{"compound": "M'-yttrium tantalate", "space_group": "P2/c", "method": "r2SCAN meta-GGA", "density [g/cm³]": 7.506, "mean distance to the nearest neighbour [Å]": 1.979, "lattice constant a [Å]": 5.121, "lattice constant b [Å]": 5.466, "lattice constant c [Å]": 5.311, "β of the conventional cell [°]": 96.45, "expt.": "a = 5.295, b = 5.46, c = 5.108 Å (M' monoclinic, 300 K, P2/a setting, powder XRD, on the paper's own axes); YTaO4 (M' monoclinic, P2/c): density = 7.55 g/cm³ (lightly doped phosphor)"}
{"compound": "MnRu3Co2", "space_group": "Amm2", "method": "DFT (PBEsol)", "density [g/cm³]": 11.18, "mean distance to the nearest neighbour [Å]": 2.502, "lattice constant a [Å]": 4.069, "lattice constant b [Å]": 2.602, "lattice constant c [Å]": 13.36, "mean distance from the Ru site to its 8 nearest neighbours [Å]": 2.535}
{"compound": "Ga4NPAs2", "space_group": "Pmm2", "method": "r2SCAN meta-GGA", "density [g/cm³]": 5.216, "mean distance to the nearest neighbour [Å]": 2.275}
{"compound": "NbAg2", "space_group": "Immm", "method": "DFT (PBEsol)", "density [g/cm³]": 10.24, "mean distance to the nearest neighbour [Å]": 2.736, "lattice constant a [Å]": 2.736, "lattice constant b [Å]": 4.321, "lattice constant c [Å]": 8.467, "mean distance from the Ag site to its 12 nearest neighbours [Å]": 2.874}